Simulation summary

According to CHGNet 0.3.0+D3(BJ) (machine-learned potential), lithium fluorosulfonate (C2/m) (-1.5% equibiaxial strain in (001)) has a volume of 12.0 Å³ per atom. In experiments on unstrained LiSO3F (C2/m), the volume is 13.50 Å³/atom (diffraction).
According to r2SCAN meta-GGA, rhombohedral lanthanum orthoferrite (-1% uniaxial strain parallel to [0001]) has a volume of 12.1 Å³ per atom. As measured, unstrained LaFeO3 (Pnma) has a volume of 12.14 Å³/atom (275 K, diffraction).
At the r2SCAN meta-GGA level, SnSi2 (I-4m2) (at 6 GPa) shows a volume of 22.9 Å³ per atom.
At the WC level, Bi2Ca5O2 (P4/mmm) shows a volume of 23.7 Å³ per atom.
According to DFT (PBEsol), PdBaO3 (P63mc) has a volume of 14.8 Å³ per atom.
According to DFT-LDA, Al5Zr4B3 (P-6m2) has a volume of 14.5 Å³ per atom.
At the r2SCAN meta-GGA level, ZnSr2O2Br2 (C2/m) shows a volume of 22.0 Å³ per atom.
At the PET-OMat-S (machine-learned potential) level, L12 Pt3Fe (+0.8% equibiaxial strain in (001)) (remark: not the ground state) shows a volume of 15.0 Å³ per atom. Experiment gives unstrained Pt3Fe (Pm-3m) a volume of 14.42 Å³/atom (diffraction).
At the PET-OMat-S (machine-learned potential) level, Ca4TeSI2 (P2/m) shows a volume of 30.7 Å³ per atom.
At the MACE-MPA-0 (machine-learned potential) level, ZnIr3 (P4/mmm) shows a volume of 14.4 Å³ per atom.
According to MS1, SrPtSn2Si (I4mm) has a volume of 23.2 Å³ per atom.
According to DFT-LDA, half-Heusler BiIrHf has a volume of 21.1 Å³ per atom.
At the r2SCAN meta-GGA level, Nb3P2 (P4/mbm) shows a volume of 15.5 Å³ per atom.
At the DFT (PBEsol) level, CuCd4 (I4/mmm) shows a volume of 18.6 Å³ per atom.
At the SCAN+rVV10 level, BaSrRu4Ge2AsP (Amm2) shows a volume of 19.4 Å³ per atom.
At the r2SCAN meta-GGA level, Sr4Sc4In3Ga (I4mm) (+1% uniaxial strain along [110]) shows a volume of 31.7 Å³ per atom.
At the DFT-LDA level, RhNb4 (I4/m) shows a volume of 16.6 Å³ per atom.
At the r2SCAN+rVV10 level, WMo2Co2 (I4mm) shows a volume of 13.6 Å³ per atom.
According to vdW-DF3-opt2, YLaSeTe (R3m) has a volume of 28.3 Å³ per atom.
According to TM, TaPt2 (I4/mmm) has a volume of 16.0 Å³ per atom. In the lab, TaPt2 (Cmcm) shows a volume of 15.90 Å³/atom (diffraction).
According to r2SCAN meta-GGA, Al3W3Nb2TaTi3 (Cmm2) has a volume of 16.5 Å³ per atom.
At the DFT (PBEsol) level, SnAg2CuTe4 (I-42m) shows a volume of 29.9 Å³ per atom.
At the DFT (PBEsol) level, AlGa3P2As2 (P3m1) shows a volume of 21.4 Å³ per atom.
According to GAM, aluminum arsenide (Pa-3) has a volume of 22.3 Å³ per atom. Measurements on AlAs (F-43m) find a volume of 22.67 Å³/atom (diffraction).